Simulation summary

r2SCAN+U predicts that CoFeCrO4 in Imma, #74 (evaluated at temperature T = 300 K) has a frequency at which the normalised accumulated lattice thermal conductivity for 100 nm crystallites reaches 50% of 116 cm⁻¹ and a frequency at which the normalised accumulated lattice thermal conductivity for 100 nm crystallites reaches 90% of 298 cm⁻¹.
r2SCAN + SOC predicts that LaAlTe2 in Pm, #6 (remark: The undoped crystal's own electrons and holes change the coefficient by 10 μV/K or more up to 10¹⁸ per cm³ at 600 K and up to 10¹⁹ at 900 K, and the second set's often at heavier doping and lower temperature too. Those values hang on the gap, and on giving electrons and holes the same relaxation time. r2SCAN usually makes a gap too narrow. HSE06 gives these bands a gap of 0.56 eV) has a S_undoped(300 K) with DOS scattering of 700 μV/K, a S_undoped(600 K) with DOS scattering of 354 μV/K and a S_undoped(900 K) with DOS scattering of 238 μV/K.
r2SCAN + SOC predicts that conduction-band electrons in Li2Sr6Cr2ON8 in P-1, #2 has a thermopower S with 1e+18 carriers/cm³ at 900 K of -760 μV/K, a thermopower S with 1e+19 carriers/cm³ at 900 K of -562 μV/K, a thermopower S with 1e+20 carriers/cm³ at 900 K of -364 μV/K and a thermopower S with 1e+21 carriers/cm³ at 900 K of -172 μV/K.
r2SCAN + SOC predicts that electrons in CuSn2As3 in Cc (remark: The undoped crystal's own electrons and holes change the coefficient by 10 μV/K or more up to 10¹⁹ per cm³ at 300 K, up to 10²⁰ at 600 K and up to 10²⁰ at 900 K, and the second set's often at heavier doping and lower temperature too. Those values hang on the overlap, and on giving electrons and holes the same relaxation time. r2SCAN can close a real gap) has a thermopower S with 1e+18 carriers/cm³ at 600 K of -70 μV/K, a thermopower S with 1e+19 carriers/cm³ at 600 K of -90 μV/K, a thermopower S with 1e+20 carriers/cm³ at 600 K of -137 μV/K and a thermopower S with 1e+21 carriers/cm³ at 600 K of -48 μV/K.
r2SCAN + SOC predicts that conduction-band electrons in SrBiS2F in P4/nmm, #129 (remark: The undoped crystal's own electrons and holes change the coefficient by 10 μV/K or more up to 10¹⁸ per cm³ at 600 K and up to 10¹⁹ at 900 K, and the second set's often at heavier doping and lower temperature too. Those values hang on the gap, and on giving electrons and holes the same relaxation time. r2SCAN usually makes a gap too narrow. HSE06 gives these bands a gap of 0.70 eV) has a thermopower S with 1e+18 carriers/cm³ at 900 K of -148 μV/K, a thermopower S with 1e+19 carriers/cm³ at 900 K of -277 μV/K, a thermopower S with 1e+20 carriers/cm³ at 900 K of -182 μV/K and a thermopower S with 1e+21 carriers/cm³ at 900 K of -61 μV/K.
r2SCAN+rVV10 and r2SCAN predicts that ordered CuGaTe1.5S0.5 in C2, #5 has a C11 of 103 GPa, a C12 of 50.5 GPa, a C13 of 37.5 GPa, a C22 of 89.2 GPa, a C23 of 51.5 GPa and a C33 of 103 GPa.
r²SCAN predicts that antiperovskite Mg3AsN in Pm-3m, #221 (remark: without LO-TO splitting) has a highest-frequency Γ mode without LO–TO splitting of 559 cm⁻¹.
r²SCAN predicts that CdGeP2 chalcopyrite has a high-frequency relative permittivity of 10.8, an ionic part of the relative permittivity of 2.39, an optical refractive index of 3.29, a birefringence δ of 0.025, a below-bandgap Fresnel reflectance of 0.285 and an electronic dipole polarizability of 16.4 Å³ per formula unit. Measurements on CdGeP2 (I-42d) find an electronic permittivity of 9.85 (chalcopyrite), a refractive index of 3.15 (chalcopyrite, at 10600 nm) and a size of the birefringence of 0.0135 (at 2100 nm, optically positive, prism).